AgAlS2 (R-3m), +2% biaxial strain in the (0001) plane, other dimensions held by DFT-r2SCAN -> calculated smallest direct gap 2.749 eV [measured: unstrained AgAlS2 (I-42d): band gap = 3.13 eV (single crystal, room-temperature gap)]
Y$_{6}$Pd$_{2}$LiAg$_{3}$ (No. 107) by DFT-r2SCAN -> energy of formation -0.47 eV per atom
MoCuZn (No. 99) by PET-OMAD-S (machine-learned potential) -> volume 13.4 Å³ per atom
MgCu2Zn (Fm-3m), on the lattice of MgAg2Zn by DFT (LDA) -> density of states within about 0.2 eV of the Fermi level 0.286 states/eV per atom, mean Fermi velocity 11.98 10⁵ m/s, elastic constant C11 48.04 GPa, elastic constant C12 36.45 GPa, elastic constant C44 -2.80 GPa
Mg2Zn3CdO6 (P1) by DFT-r2SCAN -> static permittivity 8.0
ZrAgCuSn (F-43m) by DFT-r2SCAN -> density of states within about 0.2 eV of the Fermi level 0.453 states/eV per atom, mean Fermi velocity 4.759 10⁵ m/s
BaSr3Cl4I4 (I4mm) by SevenNet-0 (machine-learned potential) -> energy of formation -2.20 eV per atom
Ra$_{3}$SrO$_{4}$ (No. 65) by DD-RSH-CAM -> calculated smallest direct gap 4.380 eV
Sc$_{2}$O$_{3}$ (No. 194), cell parameters taken from In$_{2}$O$_{3}$ by BLYP (remark: without LO-TO splitting) -> top optical phonon 531 cm⁻¹ [measured: unstrained Sc2O3 (Ia-3): highest zone-centre phonon = 669 cm⁻¹ (powder, Raman)]
Cs$_{2}$SrCaH$_{6}$ (No. 225) by PET-MAD-S 1.6 (machine-learned potential) -> volume 21.2 Å³ per atom
InAl$_{3}$P$_{3}$Sb (No. 25) by SG4 -> mean electron mass 0.29 electron masses
KAlS2 (I-42d) by PET-OMAD-S+D3(BJ) (machine-learned potential) -> bulk modulus 37 GPa